formula; space group; functional; remark; volume [Å³ per atom]; experimental value
Hf3Si; I-4; r2SCAN+D3(BJ)-ATM; -; 19.7; -
Mg3CuAl3Ge2; #189; PET-OMat-S (machine-learned potential); -; 17.7; -
chalcopyrite AgAlSe2; #122; PET-OMat-S (machine-learned potential); -; 25.3; volume 23.83 Å³/atom (diffraction)
KZnP; P63/mmc; rVV10; -; 24.6; volume 24.48 Å³/atom (diffraction)
ZrS3; #11; rev-vdW-DF2; -; 20.7; -
AgZnCdGaTe4; #6; LDA+U; -; 29.5; -
Nb5Te4; #87; MACE-MPA-0 (machine-learned potential); -; 21.7; volume 21.63 Å³/atom (diffraction)
La6AuIn2; #189; r2SCAN+SOC; -; 32.3; -
FeCo8; #139; MEAM (force field); -; 11.2; -
Cr8B3C; #89; PBEsol; -; 9.0; -
anticotunnite Li2O; -; PBEsol; -; 7.6; Li2O (Fm-3m): volume 8.22 Å³/atom (diffraction)
MgLaCd; #63; r2SCAN; -; 26.3; -
Ba4Cu4Co2O4SeS3; #38; PET-OMat-S (machine-learned potential); doubtful: it relaxed to a cell whose proportions differ from the given one's by over 8%; 18.0; -
PbZnO2; P4mm; LDA; -; 16.5; -
PtAu3B4; #21; PBEsol; -; 14.1; -
TiCo3; #139; PET-OMat-S (machine-learned potential); -; 11.6; TiCo3 (Pm-3m): volume 11.38 Å³/atom (diffraction)